Calculations on tetragonal ordered Mg$_{0.5}$Zn$_{0.5}$Se [P-4m2] with AK13 yield a computed lowest direct bandgap of 3.457 eV.

Calculations on orthorhombic Ga$_3$P$_2$As [Pmm2] (at the lattice parameters of In$_3$P$_2$As) with HSE06 yield a computed lowest direct bandgap of 0.345 eV.

With GW (G0W0 from r2SCAN), we obtain for orthorhombic Sr$_4$SbCl$_5$ [Immm] (at the lattice parameters of Ba$_4$SbCl$_5$) a computed lowest direct bandgap of 3.099 eV.

With HSE06, we obtain for monoclinic W$_4$Zn$_3$CdO$_{16}$ [P2] (-1% (100) biaxial strain) a computed lowest direct bandgap of 4.459 eV.

Calculations on Ge5Si3 [R3m] (+1.2% uniaxial strain along [11-20]) with HSE06 yield a computed lowest direct bandgap of 1.188 eV, an energy difference ΔE with respect to the unstrained lattice of 1.484 meV atom⁻¹ and a uniaxial stress (tension positive) of 1.809 GPa.

Calculations on rhombohedral Sr$_4$OSe$_3$ [R-3m] with r²SCAN yield a computed lowest direct bandgap of 3.107 eV.

With GW (G0W0 from HSE06), we obtain for chalcopyrite ZnGeAs$_2$ (+2.4% (110) biaxial strain) a computed lowest direct bandgap of 0.945 eV. When unstrained ZnGeAs2 (I-42d) is measured, the band gap is 1.15 eV.

Calculations on trigonal CdBaO$_2$ [P3$_1$21] with r²SCAN yield a computed lowest direct bandgap of 2.105 eV.

Calculations on rhombohedral AcRbSeTe [R3m] (at the lattice parameters of KAcSeTe) with BEEF-vdW yield a computed lowest direct bandgap of 2.437 eV.

Calculations on cotunnite (PbCl$_2$) with DD-RSH-CAM yield a computed lowest direct bandgap of 5.589 eV. In the lab, it shows a band gap of 4.86 eV (orthorhombic, 5 K, from n=1 and n=2 excitons, assumed hydrogenic, exciton series).

With PBEsol, we obtain for 8H-SiC (pressurized to 7.5 GPa) a computed lowest direct bandgap of 2.738 eV. In the lab, SiC (3C, F-43m) at ambient pressure shows a smallest direct gap of 6.0 eV (298 K).

Calculations on tetragonal MgC$_2$ [P4$_2$/mnm] (+1% (001) biaxial strain, out-of-plane dimension fixed) with M06-2X yield a computed lowest direct bandgap of 6.797 eV.

With r²SCAN, we obtain for Cu2ScGaSe4 [I-42m] a computed lowest direct bandgap of 1.113 eV.

Calculations on rutile SnO$_2$ [P4$_2$/mnm] (uniaxially strained by -0.8% along [110]) with HSE06 yield a computed lowest direct bandgap of 2.975 eV, an energy difference ΔE with respect to the unstrained lattice of 0.893 meV atom⁻¹ and a uniaxial stress (tension positive) of -2.990 GPa. As measured, SnO2 (P42/mnm) has a band gap of 3.6 eV (n-type).

Calculations on rhombohedral ScLaO$_3$ [R-3] (at the lattice parameters of LaYO$_3$) with DD-RSH-CAM yield a computed lowest direct bandgap of 6.687 eV. In the lab, unstrained ScLaO3 (Pnma) shows a band gap of 6.0 eV (onset of optical conductivity).

With mBJ, we obtain for monoclinic ordered Hf$_{0.5}$Zr$_{0.5}$O$_2$ [P2$_1$/m] a computed lowest direct bandgap of 5.527 eV.

With PBEsol, we obtain for orthorhombic ordered AlAs$_{0.5}$Sb$_{0.5}$ [Pmm2] a computed lowest direct bandgap of 0.555 eV.

With DD-r2SCANH, we obtain for cubic GaPtTa [F-43m] a computed lowest direct bandgap of 1.487 eV.

Calculations on monoclinic InAuSTe [Cc] with PBEsol yield a computed lowest direct bandgap of 1.570 eV.

Calculations on tetragonal ordered Mg$_{0.5}$Zn$_{0.5}$Te [P-4m2] (-2.25% (001) biaxial strain, out-of-plane dimension fixed) with HSE06 yield a computed lowest direct bandgap of 2.798 eV.

Calculations on MgZnO2 [P4/mmm] (at 10 GPa) with DD-r2SCANH yield a computed lowest direct bandgap of 6.364 eV. In the lab, MgZnO2 (alloy, P63mc) shows a band gap of 4.5 eV (film).

With GW (G0W0 from r2SCAN), we obtain for monoclinic Bi$_2$Si$_2$O$_7$ [C2/m] (pressurized to 12 GPa) a computed lowest direct bandgap of 4.455 eV.

With evGW@r2SCAN, we obtain for orthorhombic ordered In$_{0.75}$Al$_{0.25}$P [Pmm2] a computed lowest direct bandgap of 1.874 eV. When In0.75Al0.25P (alloy, P63mc) is measured, the band gap is 2.05 eV (nanostructure, 300 K, cathodoluminescence).

With r2SCAN50, we obtain for rhombohedral CdMg$_3$TeS$_3$ [R3m] (uniaxially strained by +1% along [11-20]) a computed lowest direct bandgap of 4.886 eV.

With HSEsol, we obtain for orthorhombic InSc$_2$YN$_4$ [Pmmm] a computed lowest direct bandgap of 1.724 eV.

Calculations on orthorhombic Rb$_4$HCl$_3$ [Cmmm] (pressurized to 8 GPa) with M11 yield a computed lowest direct bandgap of 9.674 eV.

Calculations on Sn3NO4F3 [R3] (at 5 GPa) with HISS yield a computed lowest direct bandgap of 2.716 eV.

With HSE06, we obtain for tetragonal CaPbF$_4$ [P4/mmm] a computed lowest direct bandgap of 6.121 eV.

Calculations on trigonal Cu$_2$Mg$_2$Ca$_3$As$_4$ [P-3m1] (at the lattice parameters of Sr$_3$Mg$_2$Cu$_2$As$_4$) with vdW-DF3-opt1 yield a computed lowest direct bandgap of 0.176 eV.

Calculations on monoclinic BaC$_2$ [C2/c] with TASK yield a computed lowest direct bandgap of 3.094 eV.

Calculations on tetragonal MgCs$_2$SiTe$_4$ [I-42m] with evGW@r2SCAN yield a computed lowest direct bandgap of 3.508 eV.

Calculations on AgAuCaGeTe4 [I-4] with HSE06 yield a computed lowest direct bandgap of 0.872 eV and an orientationally averaged effective hole mass (harmonic average) of 0.333 mₑ.